crystal & symmetry & system & functional & remark & result & observed \\
\hline
orthorhombic AgAsAuNa & Amm2 & 1 + 1 superlattice & PW91 & - & DOS within ~0.4 eV of E_F 0.126 states/eV per atom & - \\
monoclinic BiNi3SbSn2 & Pm & 2 + 2 superlattice & DFT-PBEsol & - & DOS within ~0.4 eV of E_F 0.443 states/eV per atom & - \\
cubic Be4CdCu & F-43m & - & PW91 & doubtful & DOS within ~0.4 eV of E_F 0.157 states/eV per atom & - \\
bcc elemental tantalum & - & - & DFT-PBE & - & DOS within ~0.4 eV of E_F 1.271 states/eV per atom; directionally averaged bare plasma frequency 9.053 eV; ⟨ρλ⟩ (orientational average) 4.142 10⁻¹⁶ Ω m² & plasma energy = 7.2 eV (295 K, Drude fit) \\
orthorhombic Al4NiRhRu2 & Pmm2 & - & WC & - & DOS within ~0.4 eV of E_F 0.322 states/eV per atom & - \\
hexagonal C2NbSi & P6_3mc & - & DFT (LDA) & - & DOS within ~0.4 eV of E_F 0.404 states/eV per atom & - \\
orthorhombic Ge2Si2VW & Cmmm & - & SCAN & - & DOS within ~0.4 eV of E_F 0.329 states/eV per atom & - \\
Pd2Cu2InSnBi2 & P3m1 & 1 + 1 superlattice & r2SCAN+rVV10 & - & DOS within ~0.4 eV of E_F 0.348 states/eV per atom & - \\
orthorhombic CoFe3MnNi3 & Amm2 & 1 + 1 superlattice & DFT (LDA) & - & DOS within ~0.4 eV of E_F 1.338 states/eV per atom; spin polarization around the Fermi energy -52.28 %; largest local spin magnetic moment μ_spin 3.020 μ_B & - \\
tetragonal C2SiTa & I-42d & - & r2SCAN+SOC & - & DOS within ~0.4 eV of E_F 0.436 states/eV per atom & - \\
trigonal Al4As4BiIn2P & P3m1 & 1 + 1 superlattice & BLYP & - & DOS within ~0.4 eV of E_F 0.156 states/eV per atom & - \\
monoclinic AgCoCuNiSn4 & Pm & 2 + 2 superlattice & DFT-PBEsol & doubtful: the k-mesh, or the interpolation on it, may be too coarse & DOS within ~0.4 eV of E_F 0.508 states/eV per atom & - \\
orthorhombic NiB (nickel monoboride) & Pnma & - & DFT-PBE & - & DOS within ~0.4 eV of E_F 0.408 states/eV per atom & - \\
orthorhombic CoFeNiPd & Pmmm & - & revTPSS & - & DOS within ~0.4 eV of E_F 0.646 states/eV per atom; spin polarization around the Fermi energy -52.06 %; largest local spin magnetic moment μ_spin 2.913 μ_B & - \\
tetragonal Ag2BiLi4Sb & P4/mmm & 1 + 1 superlattice & DFT (LDA) & doubtful: the cells may differ in a second way, such as a distortion that only some of them made, so their differences needn't come from the stated change & DOS within ~0.4 eV of E_F 0.173 states/eV per atom & - \\
orthorhombic NbSi2Zr & Immm & - & DFT-PBE & - & DOS within ~0.4 eV of E_F 0.480 states/eV per atom & - \\
orthorhombic C2NbTa & Pmm2 & - & DFT (LDA) & - & DOS within ~0.4 eV of E_F 0.752 states/eV per atom & - \\
NbMoS4 & Cm & - & optB88-vdW & - & DOS within ~0.4 eV of E_F 0.541 states/eV per atom & - \\
cubic O6ReScSr2 & Fm-3m & - & DFT-PBEsol & - & DOS within ~0.4 eV of E_F 0.391 states/eV per atom & - \\
orthorhombic GeNi4PtSi2 & Pmm2 & 2 + 2 superlattice & DFT-PBE & doubtful: the average over energy may be far from the value at the Fermi level itself, and can even change the other way & DOS within ~0.4 eV of E_F 0.556 states/eV per atom & - \\
trigonal Au2GeSnY2 & P3m1 & 1 + 1 superlattice & r2SCAN+rVV10 & doubtful & DOS within ~0.4 eV of E_F 0.145 states/eV per atom & - \\
trigonal Cd2MnNiO4 & P3m1 & 2 + 2 superlattice & DFT (LDA) & not the ground state & DOS within ~0.4 eV of E_F 0.453 states/eV per atom; spin polarization around the Fermi energy -33.83 %; largest local spin magnetic moment μ_spin 3.551 μ_B & - \\
HfMoCN & P3m1 & 3 + 3 superlattice & optB88-vdW & - & DOS within ~0.4 eV of E_F 0.589 states/eV per atom & - \\
orthorhombic Fe2MnNi & Pmmm & - & vdW-DF-cx & - & DOS within ~0.4 eV of E_F 1.242 states/eV per atom; spin polarization around the Fermi energy -2.22 %; largest local spin magnetic moment μ_spin 2.775 μ_B & - \\
CoNiGe4 & P4/mmm & - & DFT-PBEsol & - & DOS within ~0.4 eV of E_F 0.337 states/eV per atom & - \\
monoclinic HfN4Ti2Zr & P2/m & 2 + 2 superlattice & DFT-r2SCAN & - & DOS within ~0.4 eV of E_F 0.379 states/eV per atom & - \\
C15 HfV2 & - & - & SCAN & - & DOS within ~0.4 eV of E_F 2.050 states/eV per atom & - \\
rhombohedral O6Pb2RuZr & R3m & - & DFT-r2SCAN & - & DOS within ~0.4 eV of E_F 0.250 states/eV per atom; spin polarization around the Fermi energy -98.78 %; largest local spin magnetic moment μ_spin 1.477 μ_B & - \\
tetragonal Al4Ba & I4/mmm & - & PBE+D4 & - & DOS within ~0.4 eV of E_F 0.283 states/eV per atom & - \\
orthorhombic C2HfN2Zr3 & Pmm2 & 2 + 2 superlattice & DFT-r2SCAN & - & DOS within ~0.4 eV of E_F 0.190 states/eV per atom & - \\
orthorhombic Ta3Ti & Cmmm & - & DFT-PBE & - & DOS within ~0.4 eV of E_F 1.549 states/eV per atom & - \\
ZrTiN2 & P4/mmm & 3 + 3 superlattice & vdW-DF-cx & - & DOS within ~0.4 eV of E_F 0.398 states/eV per atom & - \\